Calculated properties

- Mg4Cd3O7 [R-3m]: SevenNet-l3i5 (machine-learned potential) bulk modulus K 147 GPa
- Ca3SiS [Pm-3m]: PET-OMAD-S (machine-learned potential) bulk modulus K 45 GPa
- SnGe₃Si₈ [P3m1, no. 156]: GFN1-xTB (tight binding) bulk modulus K 77 GPa
- wurtzite cadmium(II) selenide [P6₃mc, no. 186]: DFT (LDA) bulk modulus K 56 GPa [experiment: bulk modulus = 53 GPa (wurtzite)]
- PbCd₅Se₅Te [Cm, no. 8]: PET-MAD-S 1.6 (machine-learned potential) bulk modulus K 33 GPa
- Cs₂BiSbO₄ [C2, no. 5], C2 atomic arrangement with 33% mixed pairs: MACE-MPA-0+D3(BJ) (machine-learned potential) bulk modulus K 24 GPa
- Cd5Pb3Te8 [Cm]: PET-MAD-S 1.6 (machine-learned potential) bulk modulus K 26 GPa
- La₂Se₂HI [Pmm2, no. 25]: MACE-MPA-0+D3(BJ) (machine-learned potential) bulk modulus K 46 GPa